DFT results

formula  space group  case  functional  remark  result  measured
(010) SnGeN2 surface  No. 46  film 7.8 angstroms in thickness  PBE  -  specific surface energy 1.0 J/m²  -
MoRu3  P63/mmc  (0001) surface, 8.6 Å film  PBE  -  specific surface energy 2.4 J/m²  -
GeSi3O8  No. 65  neutral Li interstitial defect, 24-atom simulation cell, with respect to the elemental phases  PBE  doubtful: it includes the strain energy of another functional's geometry  E_form 2.7 eV  -
ScInO3  No. 155  -  PBEsol  -  a 5.408 Å; c-axis lattice parameter 14.47 Å; mass per unit volume 5.649 g/cm³; ⟨d_NN⟩ 2.096 Å; avg. distance from In to its 6 NNs 2.196 Å  -
CdHgSe2  No. 156  neutral Cd-on-Hg antisite defect, supercell of 36 atoms  PBE+D4  -  calculated occupied-unoccupied gap 0.000 eV  -
Nb5Ge3  No. 140  Ge-site Bi (9-fold site), 16.7% Bi doping  PBE  -  density of states N(E) averaged over approximately E_F ± 0.4 eV 0.525 states/eV per atom  -
Fe2Co  -  (010) film, about 8 Å thick ({110} on the underlying cubic axes)  LDA  -  magnetization M 2.2 μ_B/atom  -
LaAlO3  I4/mcm  (100) surface, 10.8 Å film  HSE06@PBE  -  E_vac − E_VBM 7.3 eV  -
(110) beta-cristobalite SiO2 surface  No. 122  film 12.5 angstroms in thickness  PBE+D4  -  specific surface energy 2.1 J/m²  SiO2 (phase not stated): mean surface energy 0.307 J/m² (silica)
Be3ZnSTeSe2  Cm  (010) surface, 11.4 Å film  r2SCAN+D4  -  electron affinity χ 3.9 eV  -
Th3Rh3AlGa2  No. 38  -  r2SCAN+rVV10  doubtful: it includes the strain energy of another functional's geometry  E_mix (ref. ThRhAl and ThRhGa, both P-62m) -2.971 meV/atom  -
Cr3Ga  Pm-3n  Ge substituting for Ga, 1 in 8  PBE  doubtful: it includes the strain energy of another functional's geometry  substitutional energy -0.4 eV  -
WS2  -  atomically thin sheet  PBE  -  E_vac − E_VBM 5.7 eV  -
Ge2SbGaTe5  No. 156  Sb-site Si, sublattice concentration 1/4  rev-vdW-DF2  -  a 4.168 Å; c-axis lattice parameter 16.76 Å; average bond length at the dopant site (6 nearest neighbors) 2.953 Å; ΔV_atom/V_atom -1.298 %  -
TiNbCo4  No. 216  -  PBE  -  density of states N(E) averaged over approximately E_F ± 0.4 eV 1.527 states/eV per atom; near-E_F spin polarization -11.27 %; largest local magnetic moment (spin contribution) 0.431 μ_B  -
TiSiCO6  No. 3  -  PBE  -  atomic volume 14 Å³ per atom  -
Ti6AgAu  No. 225  -  PBE  -  a 8.169 Å  -
(110) K2Se3 surface  No. 36  film 17.9 angstroms in thickness  WC  -  E_vac − E_VBM 4.3 eV  -
MoSi7C8  No. 160  -  r2SCAN  -  density of states N(E) averaged over approximately E_F ± 0.4 eV 0.128 states/eV per atom  -
ZrTe2  P-3m1  sheet, 1 layer  PET-OMat-S (machine-learned potential)  doubtful: it includes the strain energy of another functional's geometry  E_form -0.9 eV atom⁻¹  -
WMoS2Te2  No. 156  neutral Li interstitial defect, 24-atom simulation cell, with respect to the elemental phases  rev-vdW-DF2  -  E_form -1.2 eV  -
HfCoSi  Imm2  neutral Co interstitial, under -0.75% of biaxial strain in the (110) plane (on the ordered crystal's own axes), 24-atom cell, from the pure elements  PBEsol  -  E_form -2.0 eV  -
Ta2PdSe6  No. 12  atomically thin sheet, 1 layer thick  optB88-vdW  -  workfunction 5.2 eV  -
Hf4ZrS10  No. 12  -  PBE+D3(BJ)  doubtful  m_e* 0.58 m₀  -
Ba2ScTaO6  No. 25  neutral vacancy on the O sublattice (site 4 of 5), supercell of 30 atoms  PBE  -  average outward relaxation of the first-neighbor shell around the defect 0.130 Å; displacement d_max of the most displaced host atom 0.168 Å  -
(10-10) ZnO surface  -  film 8.4 angstroms in thickness  HSE06@PBE  -  E_vac − E_VBM 7.3 eV  ionisation energy 7.82 eV ((10-10) face)
NiN2O6  No. 205  N-site P, sublattice concentration 1/8  LDA  -  total magnetization of the cell 8 μ_B; largest local magnetic moment (spin contribution) 1.543 μ_B  -
InAl4P3As2  No. 44  -  PBEsol  -  a 3.979 Å; unit-cell parameter b 3.989 Å; c-axis lattice parameter 28.14 Å; mass per unit volume 3.461 g/cm³; ⟨d_NN⟩ 2.414 Å; shortest nearest-neighbor distance 2.381 Å  -
HfTiSi2O8  No. 65  neutral F interstitial defect, 24-atom simulation cell, with respect to the elemental phases  SevenNet-l3i5 (machine-learned potential)  -  E_form 0.5 eV  -
collapsed tetragonal CaFe2As2  -  neutral vacancy on the Fe sublattice, supercell of 25 atoms  PBE  -  density of states N(E) averaged over approximately E_F ± 0.4 eV 0.687 states/eV per atom  -
MnTe  No. 36  -  LDA  -  calculated largest E_g near the Fermi energy 1.248 eV; calculated occupied-unoccupied gap 1.248 eV  MnTe (P63/mmc): band gap 1.3 eV (approximate)
In4Sb2AsP  No. 111  -  PBEsol  doubtful: it includes the strain energy of another functional's geometry  E_form -0.1 eV atom⁻¹  -